According to LDA+U+SOC, LuMo$_{5}$ [P4/mmm, tetragonal] (on the lattice of LaMo5) has a density of states within about 0.2 eV of the Fermi level of 0.851 states/eV per atom.
At the PET-OMat-S (machine-learned potential) level, ordered Ba$_{0.25}$Sr$_{0.25}$Ca$_{0.5}$NiSi [I4mm, tetragonal] shows a volume of 22 Å³/atom.
At the r²SCAN level, MgNb$_{2}$Rh$_{3}$ [P4/mmm, tetragonal] shows a density of states within about 0.2 eV of the Fermi level of 0.866 states/eV per atom, a Drude plasma energy (mean over directions) of 5.599 eV, a Drude plasma energy (in the basal plane) of 5.907 eV, a Drude plasma energy (along c) of 4.927 eV, a resistivity times mean free path, ρλ (mean over directions) of 8.290 10⁻¹⁶ Ω m² and a resistivity times mean free path, ρλ (in the basal plane) of 7.378 10⁻¹⁶ Ω m².
At the r²SCAN level, TiNb$_{2}$Sn [P4$_{2}$/mmc, tetragonal] shows a lattice constant a of 5.246 Å, a lattice constant c of 5.353 Å, a density of 7.944 g/cm³ and a mean distance to the nearest neighbour of 2.682 Å.
At the GFN1-xTB (tight binding) level, InGa$_{6}$P$_{7}$ [I$\bar{4}$m2, tetragonal] shows a lowest optical phonon at the zone centre (negative if imaginary) of 48.82 cm⁻¹.
At the GGA-PBEsol level, ordered In$_{0.25}$Ga$_{0.75}$N [Amm2, orthorhombic] shows a lowest optical phonon at the zone centre (negative if imaginary) of 101.4 cm⁻¹, a mean lattice thermal conductivity at 300 K of 77.93 W/(m K) and a mean lattice thermal conductivity at 300 K with a single isotope of each element of 85.93 W/(m K). In the lab, In0.25Ga0.75N (alloy, P63mc) shows a thermal conductivity of 2.8 W/(m K) (film, 608 nm, 295 K, time-domain thermoreflectance).
At the HSE06 level, wurtzite ZnTe [P63mc] (+0.75% uniaxial strain along [11-20]) shows a computed smallest direct gap of 2.222 eV. When ZnTe (P63mc) is measured, the band gap is 2.3 eV (nanostructure, micro-photoluminescence of single nanowires at room temperature).
At the PET-OMat-S (machine-learned potential) level, CdCN2 [R-3m] (+0.75% uniaxial strain along [1-100]) shows a mean lattice thermal conductivity at 300 K of 4.095 W/(m K), a lattice thermal conductivity across the c axis at 300 K of 3.555 W/(m K), a lattice thermal conductivity along the c axis at 300 K of 5.173 W/(m K) and a mean lattice thermal conductivity at 300 K with a single isotope of each element of 4.114 W/(m K).
At the r²SCAN level, KYTe$_{2}$ [R3m, rhombohedral] shows a lattice constant a of 4.469 Å, a lattice constant c of 25.02 Å, a density of 4.411 g/cm³ and a mean distance to the nearest neighbour of 3.210 Å.
At the r²SCAN level, zinc tin antimonide (ZnSnSb$_{2}$) [R3m, rhombohedral] shows an energy of formation of -0.1 eV/atom.
According to r²SCAN, CsRbLiBi [P21/m] has a volume of 43 Å³/atom.
At the rMGGAC level, ordered KMgAs$_{0.5}$P$_{0.5}$ [P4mm, tetragonal] (1 + 1 superlattice) (remark: doubtful) shows a hole mass (harmonic mean over directions) of 0.806 m_e.
According to OFR2, Ag$_{4}$SrPbO$_{4}$ [C2, monoclinic] (remark: doubtful: the cell and its end members may not have kept one structure) has an energy of mixing from Ag2PbO2 and Ag2SrO2 in the C2/c structure of 3.148 meV/atom.
According to HSE06, Ni2In-type MnCoGe has a computed band gap of 0.0 eV.
According to vdW-DF2, indium monoselenide (InSe) [C2/m, monoclinic] (-1.5% uniaxial strain along [001]) (remark: without LO-TO splitting) has a top optical phonon of 189 cm-1. In experiments on unstrained InSe (γ (3R), R3m), the highest zone-centre phonon is 225 cm⁻¹ (single crystal, A1 nonpolar mode, Raman scattering).
According to r²SCAN, Ta$_{2}$IrCo$_{3}$ [R$\bar{3}$m, rhombohedral] has a computed band gap of 0.0 eV.
At the r²SCAN+SOC level, PtPd$_{2}$Al [P4/mmm, tetragonal] (on the lattice of PtPd2In) shows a computed band gap of 0.0 eV.
According to PET-OMat-S (machine-learned potential), InSnBi [F$\bar{4}$3m, cubic] has a volume of 35 Å³/atom.
According to HSE12s, NaLiBe2P2 [P-3m1] has a computed smallest direct gap of 2.687 eV.
At the GGA-PBEsol level, Mg$_{8}$Cu$_{2}$AlZn [P422, tetragonal] shows a volume of 19 Å³/atom.
At the GGA-PBEsol level, Zr$_{2}$Ru$_{3}$IrSi$_{3}$ [Amm2, orthorhombic] shows an energy of formation of -0.8 eV/atom.
At the GGA-PBEsol level, Pt$_{4}$GaGe [P4/mmm, tetragonal] shows a lowest optical phonon at the zone centre (negative if imaginary) of 90.01 cm⁻¹, a resistivity from phonons at 300 K (in the basal plane) of 3.465 μΩ cm, a resistivity from phonons at 300 K (along c) of 3.451 μΩ cm, an electron-phonon coupling constant λ of 0.102 and an electrons' mean free path at 300 K of 53.79 nm.
At the evGW0@PBEsol level, MgAl$_{2}$TiO$_{6}$ [R3, rhombohedral] shows a computed band gap of 6.7 eV.
At the HSE06 level, CaPd2Ag4 [I4/mmm] shows a density of states within about 0.2 eV of the Fermi level of 0.252 states/eV per atom, a shear modulus (Hill average) of 27.08 GPa, a Young's modulus (Hill average) of 73.60 GPa, an elastic constant C11 of 113.3 GPa, an elastic constant C12 of 90.89 GPa and an elastic constant C13 of 55.28 GPa.
At the r²SCAN level, AlGa$_{2}$P$_{2}$Sb [Cm, monoclinic] (+2% biaxial strain in the (100) plane) shows a lattice constant a of 13.26 Å, a lattice constant b of 4.099 Å, a lattice constant c of 5.800 Å, a density of 4.099 g/cm³, a mean distance to the nearest neighbour of 2.425 Å and a shortest distance from Sb to its first shell of neighbours of 2.622 Å.
At the r²SCAN level, Zr$_{6}$CSb [R$\bar{3}$, rhombohedral] (on the lattice of Ti6CSb) shows a resistivity from phonons at 300 K (in the basal plane) of 84.05 μΩ cm, a resistivity from phonons at 300 K (along c) of 70.85 μΩ cm, an electron-phonon coupling constant λ of 0.675 and an electrons' mean free path at 300 K of 2.172 nm.
According to PBEsol+DMFT, HfFe$_{2}$Sn [Fm$\bar{3}$m, cubic] has a largest lasting moment of a d shell in the paramagnet of 0.179 μB, a largest instantaneous moment of a d shell of 1.679 μB and a mass enhancement of the quasiparticles of 1.549.
According to HISS, Ti4ZnInO2 [P-6m2] (-1.2% biaxial strain in the (10-10) plane) has a volume of 13 Å³/atom.
At the r²SCAN level, titanium diselenide (TiSe$_{2}$) [Pbcn, orthorhombic] (-2.4% biaxial strain in the (001) plane, other dimensions held) (remark: doubtful) shows a density of states within about 0.4 eV of the Fermi level of 0.376 states/eV per atom.
At the PET-OMat-S (machine-learned potential) level, Ti$_{2}$HfZn [I4/mmm, tetragonal] shows an elastic constant C44 of 54.32 GPa, a Poisson's ratio (Hill average) of 0.317, a longitudinal speed of sound in a polycrystal of 4.432 km/s, a transverse speed of sound in a polycrystal of 2.295 km/s and an elastic Debye temperature of 294.1 K.
At the GGA-PBEsol level, cubic thorium dioxide (-2.25% uniaxial strain along [111]) shows a lowest optical phonon at the zone centre (negative if imaginary) of 281.9 cm⁻¹, a mean lattice thermal conductivity at 300 K of 19.10 W/(m K), a lattice thermal conductivity across the c axis at 300 K of 18.37 W/(m K), a lattice thermal conductivity along the c axis at 300 K of 20.56 W/(m K) and a mean lattice thermal conductivity at 300 K with a single isotope of each element of 19.12 W/(m K). When unstrained ThO2 (Fm-3m) is measured, the thermal conductivity is 10 W/(m K). When unstrained ThO2 (cubic, Fm-3m) is measured, the thermal conductivity is 10 W/(m K) (ceramic, 293 K).
According to HSE06, ZnYAl4 [P-3m1] (on the lattice of MgYAl4) has a density of states within about 0.4 eV of the Fermi level of 0.396 states/eV per atom.